{"formula": "HfSiC2", "sg": "P63mc", "xc": "GGA-PBE", "calculated band gap [eV]": 1.08}
{"formula": "1T-titanium diselenide", "case": "(0001) in-plane biaxial strain of +2%, no out-of-plane cell relaxation", "xc": "r²SCAN", "calculated band gap [eV]": 0.00, "experimental value": "unstrained TiSe2 (1T, normal state (1x1x1), P-3m1): band gap 0.08 eV (300 K, ARPES)"}
{"formula": "NbMoS3Se", "sg": "P3m1", "case": "at 4.5 GPa", "xc": "PBE+D3(BJ)", "calculated band gap [eV]": 0.00}
{"formula": "K6NBr3", "sg": "Fm-3m", "xc": "r2SCANh", "calculated band gap [eV]": 0.48}
{"formula": "magnesia (MgO)", "case": "(001)-plane biaxial strain: +3%", "xc": "GW (G0W0@PBE)", "calculated band gap [eV]": 6.65, "experimental value": "unstrained MgO (rock-salt, Fm-3m): band gap 7.8 eV (approximate)"}
{"formula": "Ge3P4", "sg": "P63/m", "xc": "LDA", "calculated band gap [eV]": 0.00}
{"formula": "beta-lithium nitride", "sg": "P63/mmc", "case": "(10-10)-plane biaxial strain: +1.5%", "xc": "HSE06@PBE", "calculated band gap [eV]": 2.27, "experimental value": "unstrained Li3N (P6/mmm): band gap 2.2 eV (300 K)"}
{"formula": "ScAl3O6", "sg": "R3", "case": "on the lattice of GaAl3O6", "xc": "TPSS", "calculated band gap [eV]": 5.52}
{"formula": "Cd3SeTe2", "sg": "P-3m1", "case": "at 1.5 GPa", "xc": "WC", "calculated band gap [eV]": 0.00}
{"formula": "half-Heusler yttrium platinum antimonide", "xc": "HSE06", "calculated band gap [eV]": 0.78, "experimental value": "band gap 0.16 eV (high-temperature resistivity)"}
{"formula": "quartz-type germania", "case": "at 1.5 GPa", "xc": "HSE06@PBE", "calculated band gap [eV]": 5.35, "experimental value": "GeO2 (hexagonal, quartz type, P3121) at ambient pressure: band gap 6.6 eV"}
{"formula": "GaAl2N3", "sg": "P-3m1", "case": "(10-10)-plane biaxial strain: +1.2%", "xc": "GGA-PBEsol", "calculated band gap [eV]": 2.52, "experimental value": "GaAl2N3 (alloy, P63mc): band gap 4.87 eV (film, optical transmittance and reflectance)"}